Simulation summary

formula  symmetry  system  functional  remark  calculated band gap [eV]  experiment
Fe  -  (111)-oriented film, ~7 Å thick, outermost Fe replaced by Ru  r2SCAN  -  0.0  -
ScAlN2  P3m1  (11-20) surface, 5.0 Å film  vdW-DF-C09  -  1.8  -
BaMg4Y  P-6m2, hexagonal  -  PBEsol  -  0.0  -
wurtzite GaN  -  -  r2SCAN  -  2.1  band gap = 3.4 eV (bulk)
CdZnSe2  P3m1  -  PBE  -  0.6  CdZnSe2 (alloy, F-43m): band gap = 2.1 eV (experimental value quoted from Adachi's 2009 compilation)
AlInN2  P-4m2, tetragonal  -  HSE06@PBE  -  2.2  Al0.5In0.5N (alloy, wurtzite, P63mc): optical gap = 2.56 eV (film, sputtered on sapphire, degenerate n-type 10^20-10^21 cm-3, Burstein-Moss shifted)
AsIn5P4(100) surface  I-4m2, tetragonal  film thickness 6.4 Å  revPBE+D3(BJ)  -  0.7  -
Hg2PI  R3m  -  vdW-DF-cx  -  0.0  -
CaSn(010) surface  Cmcm, orthorhombic  film thickness 5.7 Å  PBEsol  -  0.0  -
Bi2CdSi(110) surface  I-42d, tetragonal  film thickness 6.9 Å  HSEsol  -  0.3  -
BiSb  R3m  (11-20) surface, 6.6 Å film  HSE06  doubtful: the step to a band edge, which was taken from another method's bands, may not hold here  0.5  -
S2Se2SnTi  P2/m, monoclinic  2D sheet, 1L  optB88-vdW  -  0.0  -
Janus SnSSe  P3m1  -  PBE+D3  -  0.9  SnSSe (alloy, P-3m1): band gap = 1.59 eV (nanostructure, diffuse reflectance)
BaIPSr  R3m, rhombohedral  -  HSE06@PBE  -  2.1  -
Bi2EuMg2(0001) surface  P-3m1, trigonal  film thickness 15.3 Å  PBEsol  -  0.0  bulk Bi2EuMg2 (P-3m1): band gap = 0.3 eV (powder, thermal gap from Arrhenius fit of intrinsic resistivity)
ZrTiO4  C2/m  -  LDA  -  2.6  ZrTiO4 (alloy, Pbcn): band gap = 3.65 eV (diffuse reflectance at room temperature)